{"compound": "CaCoSb2", "system": "thin (101)-oriented layer, ~8 Å thick, indexed on the ordered crystal's axes, outermost Sb replaced by P", "method": "DFT (PBEsol)", "mean distance to the nearest neighbour [Å]": 2.543, "height between the outermost atoms [Å]": 6.111, "distance from a replaced site to the nearest atom of the rest of the film [Å]": 2.144}
{"compound": "MoIr7", "space_group": "Fm-3m", "system": "Co replacing Ir (Co_Ir) (next to 12 Ir), site fraction 1/28", "method": "DFT (PBEsol)", "remark": "doubtful", "net spin moment of the cell [μB]": 0.422, "largest spin moment on one atom [μB]": 0.717}
{"compound": "TiCoGe2", "space_group": "P4/nmm", "method": "PET-OMat-S (machine-learned potential)", "shear modulus (Hill average) [GPa]": 73.25, "Young's modulus (Hill average) [GPa]": 182.8, "elastic constant C11 [GPa]": 205.5, "elastic constant C12 [GPa]": 90.47, "elastic constant C13 [GPa]": 74.32, "elastic constant C33 [GPa]": 197.9}
{"compound": "InAlSe2 (100) surface", "space_group": "I4/mcm", "system": "4.1 Å thick layer", "method": "r2SCAN meta-GGA", "ionization potential [eV]": 5.56}
{"compound": "HfTa6Mo2", "space_group": "C2/m", "method": "r2SCAN meta-GGA", "density of states within about 0.2 eV of the Fermi level [states/eV per atom]": 0.935}
{"compound": "ecandrewsite (zinc metatitanate)", "method": "optB86b-vdW", "calculated widest gap near the Fermi level [eV]": 3.057, "calculated gap between filled and empty levels [eV]": 3.057, "lab value": "band gap 3.1 eV"}
{"compound": "KCeSiS4", "space_group": "P2_1/m", "method": "DFT (PBEsol)", "lattice constant a [Å]": 6.420, "lattice constant b [Å]": 6.463, "lattice constant c [Å]": 8.693, "β of the conventional cell [°]": 107.5, "lab value": "a = 6.492, b = 6.562, c = 8.64 Å (diffraction, on the paper's own axes)"}
{"compound": "Ba3Au4Cu2 (110) surface", "space_group": "C2/m", "system": "8.5 Å thick layer", "method": "HSE06 hybrid DFT", "remark": "doubtful: it includes the strain energy of another functional's geometry", "surface energy [J/m2]": 0.63}
{"compound": "Mg4Rh2Ag3 (10-10) surface", "space_group": "P-3m1", "system": "7.7 Å thick layer", "method": "DFT-LDA", "remark": "doubtful: it includes the strain energy of another functional's geometry", "surface energy [J/m2]": 1.77}
{"compound": "ZrZn3", "space_group": "Pm-3m", "system": "W replacing Zr (W_Zr), site fraction 1/8", "method": "r2SCAN meta-GGA", "lattice constant a [Å]": 4.003, "mean distance from the doped site to its 12 nearest neighbours [Å]": 2.761, "change in volume per atom [%]": -2.283}
{"compound": "SrAu2ZnGa", "space_group": "I-4m2", "system": "neutral Ga-on-Au antisite (Ga_Au), 25-atom cell, chemical potentials of the pure elements", "method": "r2SCAN+SOC", "remark": "doubtful: it includes the strain energy of another functional's geometry", "formation energy [eV]": 0.31}
{"compound": "CsBi2F7", "space_group": "Cmmm", "system": "(100) surface, 7.3 Å film", "method": "HSE06 hybrid DFT", "ionization potential [eV]": 7.31}